HSE06 gives Ba$_{3}$YB$_{9}$O$_{18}$ (P6$_{3}$/m, No. 176) a calculated band gap of 7.1 eV.

r²SCANh predicts that LiGeSbTe$_{3}$ (P3m1, No. 156) has a calculated band gap of 1.2 eV.

HSE06 predicts that Sc$_{3}$GaO$_{6}$ (R$\bar{3}$, No. 148) has a calculated band gap of 6.3 eV.

HSE06 predicts that Mn3(PO4)2 (P21/c) has a calculated band gap of 4.8 eV.

HSE06 gives Be2TeSe (I-42d) a calculated band gap of 2.9 eV.

HSE06 predicts that ZnMnCr$_{4}$S$_{8}$ (F$\bar{4}$3m, No. 216) has a calculated band gap of 1.9 eV.

GW (G0W0@r²SCAN) gives Y$_{3}$BiO$_{6}$ (R$\bar{3}$, No. 148) (start: r²SCAN) a calculated band gap of 4.4 eV.

HSE06 predicts that CuVP$_{2}$Se$_{6}$ (P1, No. 1) has a calculated band gap of 1.4 eV.

HSE06 gives Ag$_{4}$ZrSe$_{4}$ (I$\bar{4}$2m, No. 121) a calculated band gap of 1.9 eV.

HSE06 gives Cu$_{16}$Zn$_{7}$Sn$_{8}$VS$_{32}$ (P1, No. 1) a calculated band gap of 0.7 eV.

an optimally tuned hybrid with spin-orbit coupling predicts that YLF (LiYF$_{4}$) has a calculated band gap of 13.4 eV. When it is measured, the band gap is 10.3 eV (scheelite, single crystal).

DD-RSH-CAM with spin-orbit coupling gives YSb$_{3}$Se$_{6}$ (P2$_{1}$/m, No. 11) a calculated band gap of 1.0 eV.

DD-r²SCANH with spin-orbit coupling gives Sr(NO$_{3}$)$_{2}$ (Pa$\bar{3}$, No. 205) a calculated band gap of 8.9 eV.

HSE06 gives La$_{8}$V$_{7}$MoO$_{32}$ (P1, No. 1) a calculated band gap of 2.0 eV.

HSE06 predicts that monoclinic Ba$_{2}$TiO$_{4}$ has a calculated band gap of 5.7 eV.

PBE0 predicts that ordered PbGe$_{0.875}$Si$_{0.125}$F$_{6}$ (P$\bar{1}$, No. 2) has a calculated band gap of 7.6 eV.

HSE06+D3 gives BiTeO$_{4}$ (Cc, No. 9) a calculated band gap of 4.0 eV.

HSE06 predicts that Hf$_{2}$Zr$_{3}$N$_{4}$ (P$\bar{3}$m1, No. 164) has a calculated band gap of 0.0 eV.

HSEsol gives ordered ZnSn$_{0.5}$Si$_{0.5}$As$_{2}$ (I$\bar{4}$, No. 82) a calculated band gap of 1.4 eV.

HSE06 gives CdInAlTe$_{4}$ (I$\bar{4}$, No. 82) a calculated band gap of 2.1 eV.

HSE06 predicts that CdBiSb (P1, No. 1) has a calculated band gap of 0.0 eV.

HSE06 predicts that Pm16CrSe7O48 (P-1) (remark: 4f levels left out) has a calculated band gap of 2.2 eV.

r²SCAN+rVV10 predicts that NiPdGa (Pnma) has a calculated band gap of 0.0 eV.

B3LYP predicts that ordered Cd$_{0.0625}$Zn$_{0.9375}$BeSe$_{2}$ (I$\bar{4}$, No. 82) has a calculated band gap of 3.7 eV.

evGW0 predicts that zinc-blende MgSe (F$\bar{4}$3m, No. 216) has a calculated band gap of 4.8 eV. Experiment gives it a band gap of 4.05 eV (zinc blende, 300 K).

HSE06 predicts that BaAg$_{2}$SnS$_{4}$ (I222, No. 23) has a calculated band gap of 1.4 eV. Experimentally, it has a band gap of 1.77 eV (powder, UV-Vis-NIR diffuse reflectance).

DD-r²SCANH with spin-orbit coupling predicts that orthorhombic Sr$_{2}$SiO$_{4}$ has a calculated band gap of 8.1 eV.

HSE06 with spin-orbit coupling gives Tl$_{2}$Pd$_{3}$S$_{4}$ (Fmmm, No. 69) a calculated band gap of 1.1 eV.

r2SCAN gives Mg$_{32}$WPt$_{16}$Sn$_{15}$ (Fmm2, No. 42) a calculated band gap of 0.0 eV.

r2SCAN predicts that Y$_{16}$CuRu$_{15}$O$_{48}$ (P$\bar{1}$, No. 2) has a calculated band gap of 0.0 eV.

HSE06 predicts that Na$_{6}$U$_{2}$Mo$_{4}$O$_{21}$ (P$\bar{1}$, No. 2) has a calculated band gap of 4.1 eV.

HSE06 gives ordered CuIn$_{0.5}$Ga$_{0.5}$TeSe (C2, No. 5) a calculated band gap of 1.0 eV.